With evGW0 from r²SCAN, we obtain for sodium zirconate (#12) a minimum vertical QP gap in eigenvalue-only self-consistent GW with fixed W (evGW0) of 7.43 eV.

Calculations on the (001) surface of Th3S2 (#139) with PBE yield a work function φ of 2.86 eV.

Calculations on VFe2Si (#225) with r2SCAN yield a cell volume per atom of 11.2 Å3/atom. In the lab, VFe2Si (Fm-3m) shows a volume of 11.15 Å³/atom (diffraction).

With r2SCAN, we obtain for the (001) surface of orthorhombic dicalcium silicide a surface formation energy of 0.74 J/m^2.

With r²SCAN+rVV10, we obtain for AlSbO4 (I41md) a volumetric mass density of 5.80 g/cm³, an energy relative to competing phases of -110 meV per atom and an atomisation energy per atom of 5.37 eV per atom.

With HSE06, we obtain for cubic potassium fluorosilicate a theoretical bandgap energy of 9.93 eV. Experimentally, it has an optical gap of 9.6 eV (powder, 7.3 K, exciton peak in synchrotron VUV luminescence excitation spectrum).

Calculations on the (100) surface of B2 PtHf with r2SCAN yield a surface formation energy of 1.43 J/m^2.

Calculations on the (331) surface of cesium silver indium chloride double perovskite with r²SCAN+rVV10 yield a surface formation energy of 0.36 J/m^2.

Calculations on Hg2ScTaO6 (R-3) with HSE06 yield a theoretical bandgap energy of 2.90 eV.

With r²SCAN+rVV10, we obtain for Hf2Te (#12) an E_f of -0.48 eV per atom.

Calculations on Sc2CCl2 (#166) with optB88-vdW yield a volumetric mass density of 3.18 g/cm³.

Calculations on InBiF8 (#180) with r²SCAN+rVV10 yield a volumetric mass density of 4.76 g/cm³, an energy relative to competing phases of 51 meV per atom and an atomisation energy per atom of 3.50 eV per atom.

With r2SCAN, we obtain for PtYCa2 (#14) a magnetic moment of 0.00 Bohr magnetons per atom.

Calculations on Ru3Pt/Ru(0001) at 175 °C and 1000 Pa with our DFT code (PBE) (remark: counted from water less hydrogen) yield an energy of oxygen in the adsorbed state of -0.11 eV.

Calculations on IrOs3B4 (#38) with r2SCAN yield an energy relative to competing phases of 18 meV per atom and a total DOS at the Fermi energy of 0.22 per eV per atom.

With r2SCAN, we obtain for Na3VO4 (P-43n) a theoretical bandgap energy of 4.16 eV.

Calculations on Pt6ThB2 (#166) with r2SCAN yield a theoretical bandgap energy of 0.00 eV.

With our DFT code (r²SCAN), we obtain for zinc-doped GaSb containing 20 mol% GaAs, with a dopant concentration of 10^19.2 cm⁻³, grown at 550 °C and anion share 0.42 a common logarithm of the number of holes per cubic centimeter of 19.20, an acceptor ionization energy of 0.0130 eV and a supersaturation Δμ of -0.611 eV.

With r2SCAN, we obtain for CoAlO3 (R-3) a cell volume per atom of 8.5 Å3/atom.

With optB86b-vdW, we obtain for α-lead dioxide a volumetric mass density of 9.44 g/cm³, an energy relative to competing phases of -18 meV per atom and a total DOS at the Fermi energy of 0.06 per eV per atom. Experiment gives it a density of 9.8 g/cm³ (α, columbite, X-ray density).

With HSE06, we obtain for Li2Ce4N4S3 (R3m) a theoretical minimum direct band gap of 2.16 eV.

Calculations on the (110) surface of Au2Zr (#139) with r²SCAN+rVV10 yield a work function φ of 4.46 eV.

Calculations on PbSb2O6 (P-31m) with HSE06+D3 yield a theoretical minimum direct band gap of 3.80 eV, a volumetric mass density of 7.04 g/cm³ and an energy relative to competing phases of -74 meV per atom.

Calculations on OsNdSi (#62) with r2SCAN (remark: 4f levels left out) yield a theoretical bandgap energy of 0.00 eV.

With HSE06, we obtain for CsMoO3(OH) (P21/c) an E_f of -1.83 eV per atom.

With PBE, we obtain for Cr3B4 (#71) a volumetric mass density of 5.93 g/cm³, an energy relative to competing phases of 24 meV per atom, an atomisation energy per atom of 5.80 eV per atom and a total DOS at the Fermi energy of 0.68 per eV per atom. When Cr3B4 (Immm) is measured, the density is 5.76 g/cm³ (orthorhombic).

With PBE, we obtain for ScPa3 (#221) a volumetric mass density of 12.39 g/cm³, an atomisation energy per atom of 6.14 eV per atom and a total DOS at the Fermi energy of 2.146 per eV per atom.

With our DFT code (LDA), we obtain for H in a dilute W–Ti alloy (20 ppm Ti) at 320 °C a trap binding energy of 0.299 eV, a log10(D_app [m²/s]) of -8.331, a log10 of the apparent Sieverts' law constant in mol/(m³ Pa^0.5) of -6.16 and a log₁₀[Φ/(mol m⁻¹ s⁻¹ Pa^(−1/2))] of -14.50.

With r2SCAN, we obtain for IrThGe3 (#107) a volumetric mass density of 10.91 g/cm³, an energy relative to competing phases of 48 meV per atom, an atomisation energy per atom of 5.59 eV per atom and a total DOS at the Fermi energy of 0.32 per eV per atom.

With our DFT code (r²SCAN, Freysoldt), we obtain for three-coordinated fluorine in 4-nm-thick HfO2 on top of 1-nm-thick SiO2 with a dipole potential step of +0.2 V a binding energy E_b of 0.000 eV, a common logarithm of the drift in threshold voltage in mV of 0.00977, a log10 of the gate leakage J_leak in A cm⁻² of -4.21 and a log10 of the burst (telegraph) noise in µV of 2.45.

Calculations on GaP (dopant: Mg, doping level: 1.5×10¹³/cm³, strain: +0.6%) with VASP (PBEsol) yield a binding energy of 42.7 meV and a carrier freezeout temperature (T_fo) of 51.1 K.

With PBE, we obtain for Pd3Tl (Pm-3m) a volumetric mass density of 12.75 g/cm³, an energy relative to competing phases of 31 meV per atom, an atomisation energy per atom of 3.46 eV per atom and a total DOS at the Fermi energy of 0.99 per eV per atom.